DFT results

Cr3Si-type Nb3Sb / r²SCAN / volume: 18.4 Å³ per atom [measured: volume = 18.24 Å³/atom (diffraction)]